Computed values

In3Al2As5 in C2/m
functional: HSE06
density of states within about 0.4 eV of the Fermi level: 0.395 states/eV per atom

Hf$_2$NbO$_8$Ti in P1, neutral vacant Hf site (site 1 of 2), supercell of 36 atoms
functional: HSE06
net spin moment of the cell: 1 μB
largest spin moment on one atom: 0.610 μB

AlCo$_2$Si$_2$ in P$\bar{3}$m1
functional: PBEsol
density of states within about 0.4 eV of the Fermi level: 0.331 states/eV per atom

Al$_8$As$_3$PSb$_4$ in Pm, neutral vacant Sb site (site 4 of 4), supercell of 32 atoms
functional: SOGGA
remark: doubtful
net spin moment of the cell: 0.055 μB
largest spin moment on one atom: 0.004 μB

pyrite N$_2$Pt, Ni on the Pt site, 1/16 substitution
functional: r2SCAN+rVV10
substitution energy: 0.00 eV

Al4Zr2C5 in R-3m, B substituting for C (next to 5 Al), 1 in 15
functional: LDA
remark: doubtful: it includes the strain energy of another functional's geometry
substitution energy: 2.17 eV

As$_5$Cu$_6$Sr$_2$ in I4/mmm, neutral Sr interstitial, 26-atom supercell, referenced to the pure elements
functional: r2SCAN
defect formation energy: 1.70 eV

NaIO3 in Pnma
functional: MACE-MPA-0 (machine-learned potential)
energy of formation: -1.11 eV/atom
observed: formation enthalpy -481.8 kJ/mol (298.15 K, National Bureau of Standards evaluation of thermochemical measurements)

(0001) AuNi$_3$Sb$_8$ surface in R$\bar{3}$, 7.3 Å thin film
functional: BEEF-vdW
remark: doubtful: it includes the strain energy of another functional's geometry
surface energy: 0.95 J/m2

Sc2C in P-3m1, Ir substituting for Sc, 1 in 18
functional: LDA
density of states within about 0.4 eV of the Fermi level: 0.767 states/eV per atom

Cu2Bi2HfO4SeS in Cmcm
functional: SCAN0
remark: doubtful: it includes the strain energy of another functional's geometry
energy of mixing from Cu2Bi2HfO4Se2 and Cu2Bi2HfO4S2 in the I4/mmm structure: 3.107 meV/atom

CoSTe, B on the S site in a sheet, 1/12 substitution
functional: r2SCAN
lattice constant a: 3.369 Å
height between the outermost atoms: 2.838 Å
mean distance from the doped site to its 3 nearest neighbours: 1.995 Å
change in area per atom: 0.307 %

CrO$_6$Pd$_2$, neutral Cr-on-Pd antisite in a sheet, supercell of 27 atoms
functional: PBEsol
work function: 6.99 eV

(100) La$_5$RuSe$_4$ surface in I4/m, 9.5 Å thin film
functional: HSE06
work function: 2.29 eV

chalcopyrite As$_2$SiZn
functional: r2SCAN
volume: 21.5 Å³/atom

(001) Pd$_8$PtSn$_2$ surface in Immm, 11.8 Å thin film
functional: HISS
computed band gap: 0.00 eV